DFT results

| Crystal | Space group | Case | experiment | Functional | Result |
|---|---|---|---|---|---|
| Ba2TaAs3 | C2/c | - | - | r2SCAN+rVV10 | volume per atom 32.2 Å3/atom |
| tetragonal Lu<sub>3</sub>Pd<sub>4</sub>Y<sub>4</sub> | I4/mmm | - | - | r2SCAN | volume per atom 23.7 Å3/atom |
| monoclinic BiO<sub>3</sub>Sr | P2<sub>1</sub>/c | - | - | r2SCAN | electronic contribution to the dielectric constant from r2SCAN 6.99 |
| scheelite-type F<sub>4</sub>SrZn | - | - | - | a hybrid's calculation of manganese's light (HSE06 ΔSCF on r2SCAN+U's structure, scaled to measurement) | Mn²⁺ emission energy 2.22 eV |
| cubic LaBO<sub>3</sub> (lanthanum orthoborate) | P2<sub>1</sub>3 | - | - | r2SCAN | magnetization M 0.00 μB per atom |
| SnO2 | Pbca | (210) surface | - | r2SCAN | surface energy σ 1.24 J/m^2 |
| BeTe | P42/mnm | - | - | HSE06 | E<sub>f</sub> -0.43 eV per atom |
| As2O5 | Pnma | - | As2O5 (amorphous): formation enthalpy = -1.37 eV/atom (298.15 K) | r2SCAN+rVV10 | E<sub>f</sub> -1.21 eV per atom |
| gadolinium aluminum garnet (Gd<sub>3</sub>Al<sub>5</sub>O<sub>12</sub>) | - | - | - | r2SCAN (on a learned potential's structures, which DFT didn't relax again where its forces were small, with any size correction from that potential's own relaxations) | 3D migration barrier of interstitial H 0.54 eV |
| cubic Ge<sub>4</sub>In<sub>3</sub>Pt<sub>3</sub> | Im-3m | - | - | r2SCAN | volume per atom 19.0 Å3/atom |
| orthorhombic AgO<sub>7</sub>PbRu<sub>2</sub> | Imma | - | - | r2SCAN | incompressibility 164 GPa |
| monoclinic ZnUO<sub>4</sub> (zinc monouranate) | P2/c | - | - | r2SCAN | volume per atom 12.1 Å3/atom |